DFT results

[LDA] BeZnSeTe (P3m1): hole mass (harmonic mean over directions) = 0.322 m_e
[PBEsol] rock-salt MgO: hole mass (harmonic mean over directions) = 0.843 m_e, shear modulus (Hill average) = 125.0 GPa, Young's modulus (Hill average) = 296.5 GPa, elastic constant C11 = 292.0 GPa, elastic constant C12 = 90.36 GPa; vs experiment: shear modulus 130 GPa (rock salt, 293 K), Young's modulus 303.4 GPa (ceramic), C11 286 GPa (single crystal, 298 K, adiabatic), C12 95 GPa (cubic, single crystal, 298 K)
[PBEsol] tetragonal ordered Cd0.5Zn0.5Se (P-4m2): hole mass (harmonic mean over directions) = 0.164 m_e, shear modulus (Hill average) = 20.63 GPa, Young's modulus (Hill average) = 55.34 GPa, elastic constant C11 = 90.62 GPa, elastic constant C12 = 32.17 GPa
[LDA] tetragonal B1 Ga1 P2 (P-4m2) (remark: doubtful: the gap is so narrow that the bands may be inverted): hole mass (harmonic mean over directions) = 0.237 m_e
[TASK] cubic Au1 Cs1 (Pm-3m): hole mass (harmonic mean over directions) = 0.248 m_e
[PBEsol] cubic SrF2 (Fm-3m): hole mass (harmonic mean over directions) = 2.115 m_e, shear modulus (Hill average) = 34.48 GPa, Young's modulus (Hill average) = 89.56 GPa, elastic constant C11 = 126.1 GPa, elastic constant C12 = 48.23 GPa; vs experiment: shear modulus 34.5 GPa, Young's modulus 89 GPa, C11 123.5 GPa (fluorite, single crystal, 300 K, ultrasonic), C12 45 GPa (single crystal)
[LDA] defect chalcopyrite CdGa2S4: hole mass (harmonic mean over directions) = 0.412 m_e; vs experiment: hole mass 0.59 m_e (single crystal, 10 K, analysis of measured exciton spectra)
[PBE] rutile GeO2 (P4_2/mnm), at 1.5 gigapascals: hole mass (harmonic mean over directions) = 1.342 m_e
[LDA] ScInN2 (P4/mmm) (remark: doubtful): hole mass (harmonic mean over directions) = 0.497 m_e
[PBE] zinc-blende CdTe, biaxially strained by +1.2% in the (001) plane: hole mass (harmonic mean over directions) = 0.122 m_e, energy relative to the unstrained cell = 1.175 meV/atom, mean in-plane stress, positive in tension = 0.425 GPa; vs experiment: unstrained CdTe (zincblende, F-43m): hole mass 0.75 m_e
[r²SCAN] half-Heusler TiIrSb (F-43m): hole mass (harmonic mean over directions) = 0.544 m_e
[LDA] rutile SnO2 (P4_2/mnm), at 3 gigapascals: hole mass (harmonic mean over directions) = 1.358 m_e
[r²SCAN] zinc-blende AlAs (F-43m), biaxially strained by -2.4% in the (110) plane: hole mass (harmonic mean over directions) = 0.277 m_e, energy relative to the unstrained cell = 13.75 meV/atom, mean in-plane stress, positive in tension = -4.042 GPa
[r²SCAN] rhombohedral NaN3, under uniaxial strain of +2% in the [11-20] direction (remark: doubtful: the cells may differ in a second way, such as a distortion that only some of them made, so their differences needn't come from the stated change): hole mass (harmonic mean over directions) = 2.259 m_e, energy relative to the unstrained cell = -1.733 meV/atom, uniaxial stress, positive in tension = 0.153 GPa
[PBEsol] BeMgZnTe3 (P3m1): hole mass (harmonic mean over directions) = 0.315 m_e, shear modulus (Hill average) = 20.18 GPa, Young's modulus (Hill average) = 52.93 GPa, elastic constant C11 = 76.80 GPa, elastic constant C12 = 30.83 GPa
[vdW-DF] rhombohedral N2 Si1 Zn1 (R3m): hole mass (harmonic mean over directions) = 0.573 m_e, shear modulus (Hill average) = 85.76 GPa, Young's modulus (Hill average) = 216.5 GPa, elastic constant C11 = 294.8 GPa, elastic constant C12 = 99.73 GPa
[PBE] wurtzite BeS: hole mass (harmonic mean over directions) = 0.572 m_e
[r²SCAN] rock-salt LiCl (Fm-3m) (remark: doubtful): hole mass (harmonic mean over directions) = 1.175 m_e
[rVV10] YScGaN3 (P3m1), -2.25% biaxial strain in the (0001) plane, other dimensions held: hole mass (harmonic mean over directions) = 0.623 m_e
[PBEsol+D3] CsCl-type CsBr (remark: doubtful): hole mass (harmonic mean over directions) = 1.019 m_e
[r²SCAN+D3(BJ)] rock-salt KCl: hole mass (harmonic mean over directions) = 1.694 m_e
[r²SCAN] rhombohedral ordered In0.5Al0.5N (R3m): hole mass (harmonic mean over directions) = 0.420 m_e
[vdW-DF-C09] rock-salt BaSe (Fm-3m), -1.5% uniaxial strain along [110]: hole mass (harmonic mean over directions) = 0.491 m_e, energy relative to the unstrained cell = 1.243 meV/atom, uniaxial stress, positive in tension = -0.746 GPa
[PBEsol] cubic Ge1 Hf1 Ni1 (F-43m), biaxially strained by -2.4% in the (001) plane: hole mass (harmonic mean over directions) = 0.519 m_e, energy relative to the unstrained cell = 18.61 meV/atom, mean in-plane stress, positive in tension = -7.874 GPa